{"formula": "In6Se5S", "sg": "Cm", "case": "sheet, 1 layer", "xc": "PBE0@PBE", "computed direct gap Eg,dir [eV]": 3.089}
{"formula": "Ga3AsSb2", "sg": "Imm2, No. 44", "case": "(010) surface, 19.3 Å film", "xc": "DFT (LDA)", "remark": "doubtful: the gap is so narrow that the bands may be crossed or inverted", "computed direct gap Eg,dir [eV]": 0.064}
{"formula": "tin disulfide (SnS2)", "sg": "Fd-3m, No. 227", "case": "(001) surface, 10.4 Å film", "xc": "GLLB-SC", "computed direct gap Eg,dir [eV]": 2.044, "measured": "bulk SnS2 (P-3m1): smallest direct gap = 2.88 eV (optical measurement)"}
{"formula": "In2SeS", "sg": "Cm, No. 8", "case": "isolated sheet, 2 layers", "xc": "DFT (LDA)", "computed direct gap Eg,dir [eV]": 1.174}